Calculated properties

According to MACE-MPA-0 (machine-learned potential), Pt₄S₃Se₃Te₂ [#156] (remark: doubtful: it includes the strain energy of another functional's geometry) has a formation energy from the elements of 0.08 eV atom⁻¹.

According to GGA-PBE, Heusler Co₂MnGa [#225] has an electronic density of states near the Fermi level (within about 0.2 eV) of 0.588 states/eV per atom, a Fermi-surface average of vF of 1.919 10⁵ m/s, a spin polarization near EF of 67.75 % and a largest atomic spin magnetic moment of 2.728 Bohr magnetons. When it is measured, the ordered moment is 3 μB (L21, for Mn).

At the r²SCAN+D3(BJ) level, TaTi₂SnSe₈ [#10] (at 1 GPa) (remark: doubtful) shows an electronic density of states near the Fermi level (within about 0.4 eV) of 0.291 states/eV per atom.

At the GLLB-SC level, ordered Ge₀.₂₅Sn₀.₇₅S [#8] (at 2 GPa) shows a theoretical smallest direct gap of 1.047 eV. When Ge0.25Sn0.75S (Pnma) is measured, the smallest direct gap is 1.31 eV (nanostructure, diffuse reflectance).

At the GGA-PBE level, SrPbF4 [R-3m] (+2% biaxial strain in the (0001) plane, other dimensions held) shows a conduction-band effective mass of 0.63 mₑ.

According to PET-OMAD-S (machine-learned potential), In₁₀GaGe [#5] (remark: without LO-TO splitting) has a highest Γ-point phonon frequency of 127 1/cm.

According to GGA-PBEsol, CoFe [#65] (+3% uniaxial strain along [100]) has a distance from iron to the furthest atom in its first coordination sphere of 2.444 Å and a strain averaged over the two transverse directions of -1.122 %.

At the GW (G0W0 from PBEsol) level, anatase-type stannic oxide [#141] shows a theoretical smallest direct gap of 3.068 eV. Experimentally, SnO2 (P42/mnm) has a band gap of 3.6 eV (300 K, optical).

According to MACE-MPA-0 (machine-learned potential), PdAgSn₈ [#21] has a formation energy from the elements of -0.11 eV atom⁻¹.

According to PBE+D3(BJ), LiBiSCl2 [Cmcm] has a theoretical smallest direct gap of 2.455 eV.

According to GGA-PBEsol, AgInSeS [#24] (on the lattice of AgGaSeS) (remark: doubtful: the gap is so narrow that the bands may be inverted) has a conduction-band effective mass of 0.06 mₑ.

According to GGA-PBEsol, WHfSe₂Te₂ [#187] (-2% uniaxial strain along [11-20]) has an electronic density of states near the Fermi level (within about 0.2 eV) of 0.345 states/eV per atom.

According to r²SCAN+SOC, SnWO5 [Pmc21] (-2% uniaxial strain along [001]) has a conduction-band effective mass of 1.26 mₑ.

According to GGA-PBE, Ga₅InN₆ [#164] (on the lattice of Sc5InN6) has a theoretical electronic band gap of 0.00 eV.

According to PET-OMat-S (machine-learned potential), bismuth antimonide [#160] has a volume of 34.3 Å3/atom.

At the r²SCAN level, Sn2SiGe3 [P3m1] (+0.75% biaxial strain in the (0001) plane) shows an a of 4.217 Å, a lattice parameter c of 20.70 Å, a mass density of 5.036 g/cm3, an avg. NN distance rNN of 2.549 Å, a minimum distance from Sn to its nearest neighbors of 2.591 Å and a distance from tin to the furthest atom in its first coordination sphere of 2.674 Å.

At the GGA-PBEsol level, TiCu [#187] (at 5 GPa) shows a volume of 13.2 Å3/atom. Experiment gives TiCu (P4/mmm) at ambient pressure a volume of 14.08 Å³/atom (diffraction).

At the r²SCAN+rVV10 level, CuFeI4 [Cm] (remark: doubtful: it includes the strain energy of another functional's geometry) shows a formation energy from the elements of -0.45 eV atom⁻¹.

According to GGA-PBEsol, Sn₄S₄SeTe₃ [#160] has a formation energy from the elements of -0.27 eV atom⁻¹.

According to vdW-DF-C09, wurtzite indium(III) nitride [#186] (remark: without LO-TO splitting) has a highest Γ-point phonon frequency of 543 1/cm. Experimentally, InN (F-43m) has a highest zone-centre phonon of 457 cm⁻¹ (film, Raman scattering).

At the GGA-PBEsol level, tetragonal BaTiO3 [P4mm] (-2% biaxial strain in the (001) plane) (remark: without LO-TO splitting) shows a highest Γ-point phonon frequency of 555 1/cm. When unstrained BaTiO3 (P4mm) is measured, the highest zone-centre phonon is 515 cm⁻¹ (single crystal, Raman).

According to SevenNet-0+D3(BJ) (machine-learned potential), lithium indium oxide [#129] has a compression modulus of 107 GPa.

According to DFT-LDA, NbSn3S8 [P-6m2] (remark: doubtful) has an electronic density of states near the Fermi level (within about 0.4 eV) of 0.326 states/eV per atom.

According to GGA-PBEsol, Ta₄CrC₅ [#166] (-1.5% biaxial strain in the (10-10) plane, other dimensions held) has a net spin moment of 0.16 μB per atom.